DFT results

## 1T-PdSe2 (P-3m1)
vdW-DF2 results
bulk modulus: 47 GPa

## BaIrPtO6 (P312, no. 149)
MACE-MPA-0 (machine-learned potential) results
bulk modulus: 88 GPa

## RbNa2MnO4 (I-4, no. 82)
DFT-r2SCAN results
remark: doubtful
CBM effective mass: 2.60 m0

## Ag3SO4F (P-43m, no. 215)
DFT (LDA) results
average volume per atom: 12.9 Å³ per atom

## Hf3Zr3NiSb2 (P-62m, no. 189)
DFT (LDA) results
calculated band gap: 0.00 eV

## D019 Fe3Ga, -1% biaxial strain parallel to (0001)
DFT-PBEsol results
average volume per atom: 11.4 Å³ per atom
measured: unstrained Fe3Ga (Pm-3m): volume = 12.45 Å³/atom (diffraction)

## coesite (SiO2) (C2/c), +2% biaxial strain in the (100) plane
DFT-HSE06 results
calculated band gap: 7.45 eV
measured: unstrained SiO2 (amorphous, fused silica): band gap = 9.0 eV (298 K)

## Au2AsPO8 (P-4)
DFT-PBEsol results
remark: doubtful
CBM effective mass: 8.47 m0

## Sr4GeTeSe4 (I4/m, no. 87)
DFT-PBEsol results
remark: doubtful
reciprocal of the direction-averaged inverse hole effective mass: 0.210 m0

## Ge2H6O2S (Cmcm, no. 63)
HSE03 results
calculated smallest direct gap: 4.103 eV
reciprocal of the direction-averaged inverse hole effective mass: 1.535 m0

## InSbGeTe4, two-dimensional crystal
HSE06@PBE results
remark: doubtful
valence band maximum below the vacuum level: 4.91 eV

## BaCaAsH (P63mc, no. 186), in the BaCaPH lattice
DFT-r2SCAN results
average nearest-neighbour interatomic distance: 2.547 Å
average distance from the As site to its 3 nearest neighbors: 2.844 Å

## CuNi2Se4 (C2/m, no. 12), in the CuFe2Se4 lattice
DFT-HSE06 results
calculated band gap: 0.00 eV

## HfTiZr2Se2Te6 (P1, no. 1)
r2SCAN+D3(BJ) results
unit-cell edge length a: 7.653 Å
unit-cell parameter b: 7.676 Å
c-axis length: 7.755 Å
ρ_calc: 6.423 g cm⁻³
average nearest-neighbour interatomic distance: 2.723 Å

## KCoF3 (P4/mmm, no. 123), +0.75% uniaxial strain parallel to [001]
DFT-r2SCAN results
unit-cell edge length a: 4.013 Å
c-axis length: 4.092 Å
ρ_calc: 3.906 g cm⁻³
average nearest-neighbour interatomic distance: 2.181 Å
d_min(K–first shell): 2.838 Å
longest K bond length in the first coordination shell: 2.866 Å
measured: unstrained KCoF3 (cubic perovskite, Pm-3m): density = 3.821 g/cm³ (298 K, X-ray density)

## TiFe2In (P4/mmm, no. 123)
MACE-MPA-0 (machine-learned potential) results
bulk modulus: 128 GPa

## Cu4ZnAl (C2/m, no. 12)
DFT-PBEsol results
average volume per atom: 12.1 Å³ per atom

## MnGeO3 (C2/c, no. 15), moments aligned ferromagnetically
DFT-PBEsol results
largest on-site spin moment: 4.451 Bohr magnetons
measured: MnGeO3 (C2/c): ordered moment = 4.29 μB (for Mn, 4 K, neutron powder diffraction)

## LaYSbBi (R3m, no. 160)
DFT-PBEsol results
DOS near EF (about ±0.2 eV): 0.164 states/eV per atom
Fermi-surface average of vF: 6.056 10⁵ m/s

## V2Se3 (C2/m, no. 12)
r2SCAN+D3(BJ) results
ΔHf: -0.81 eV atom⁻¹

## BaSr3Cd4Bi4S2 (Amm2, no. 38)
AM05 results
remark: doubtful
DOS near EF (about ±0.4 eV): 0.359 states/eV per atom

## Ca8Co (Fm-3m, no. 225)
DFT (LDA) results
G_VRH: 11.70 GPa
Young's modulus (Voigt–Reuss–Hill average): 29.95 GPa
stiffness matrix element C11: 30.22 GPa
stiffness matrix element C12: 18.85 GPa
stiffness matrix element C44: 18.90 GPa
Poisson's ratio (Hill): 0.280

## CaAg2 (P6/mmm, no. 191)
PBEsol+SOC results
calculated band gap: 0.00 eV

## Pt2GaS3 (Cm, no. 8), in the Ni2GaS3 lattice
DFT-r2SCAN results
average nearest-neighbour interatomic distance: 2.211 Å
average distance from the Pt site to its 4 nearest neighbors: 2.290 Å

## La2Pd2Ag (Cmmm, no. 65), -3% biaxial strain parallel to (001)
SCAN results
DOS near EF (about ±0.2 eV): 0.650 states/eV per atom

## Co5Cu2 (Immm, no. 71)
EAM (force field) results
bulk modulus: 163 GPa

## Zr4MoGe3 (I4/mcm, no. 140)
DFT-r2SCAN results
stiffness matrix element C33: 269.7 GPa
stiffness matrix element C44: 47.32 GPa
Poisson's ratio (Hill): 0.287
longitudinal wave velocity of the polycrystalline aggregate: 5.674 km s⁻¹
transverse acoustic velocity vT in polycrystalline form: 3.099 km s⁻¹
Debye temperature ΘD from the average sound velocity: 389.2 K

## MgCd3Se3Te (Pmm2, no. 25)
DFT-PBEsol results
DOS near EF (about ±0.2 eV): 0.207 states/eV per atom

## NbI5 (P-1, no. 2), 4 GPa
HSE06+D3(BJ) results
calculated smallest direct gap: 1.028 eV
reciprocal of the direction-averaged inverse hole effective mass: 0.404 m0

## RbScSSe (R3m)
SevenNet-l3i5 (machine-learned potential) results
remark: without LO-TO splitting
highest-frequency Γ mode without LO–TO splitting: 291 1/cm

## rock-salt HgO, 4 GPa
DFT-HSE06 results
calculated band gap: 0.00 eV
measured: HgO (Pnma) at ambient pressure: band gap = 2.2 eV (at an unstated temperature)

## Ge2N2O (Cmc21, no. 36), +0.75% uniaxial strain parallel to [100]
DFT-PBEsol results
strain energy per atom: 0.269 meV atom⁻¹
tension-positive uniaxial stress: 1.114 GPa